With PBE+D4, we obtain for NaH in Fm-3m (-2.25% biaxial strain in the (001) plane) an atomic volume of 13.3 A^3/atom. Experimentally, unstrained NaH (Fm-3m) has a volume of 14.53 Å³/atom (diffraction).
With revTPSS, we obtain for Nb$_{2}$GeS in Imm2 an average Fermi velocity of 3.415 10⁵ m/s.
With GGA-PBEsol, we obtain for Ti$_{4}$CN$_{3}$ in R$\bar{3}$m (+1.5% biaxial strain in the (0001) plane, other dimensions held) a DOS near E$_{F}$ (about ±0.2 eV) of 0.379 states/eV per atom, an energy relative to the unstrained structure of 8.815 meV atom⁻¹ and a mean biaxial stress (tension positive) of 9.867 GPa.
Calculations on NaLiTaVO$_{6}$ in R3 (+2.4% biaxial strain in the (11-20) plane, other dimensions held) with DFT-LDA yield a direction-averaged hole mass m$_{h}$ (harmonic mean) of 2.430 m0, an energy relative to the unstrained structure of 10.19 meV atom⁻¹ and a mean biaxial stress (tension positive) of 6.674 GPa.
With GGA-PBE, we obtain for B1 PbS (-1.5% biaxial strain in the (001) plane) a calculated minimum direct band gap of 0.400 eV. In experiments on unstrained PbS (rocksalt, Fm-3m), the smallest direct gap is 0.41 eV (300 K, direct).
Calculations on 10H-SiC in P3m1 (+1.2% biaxial strain in the (0001) plane) with GGA-PBE yield a calculated energy band gap of 1.94 eV. Experimentally, unstrained SiC (4H, P63mc) has a band gap of 3.26 eV (below 5 K).
With MACE-MPA-0 (machine-learned potential), we obtain for CoAuSn$_{2}$ in P$\bar{3}$m1 a Voigt–Reuss–Hill shear modulus of 39.01 GPa, a Young's modulus (Voigt–Reuss–Hill average) of 103.3 GPa, a c$_{11}$ of 144.9 GPa, a c$_{12}$ of 75.09 GPa, a c$_{13}$ of 63.76 GPa and a c$_{33}$ of 189.8 GPa.
With GGA-PBEsol, we obtain for LuCu2Li in Fm-3m an atomic volume of 16.1 A^3/atom.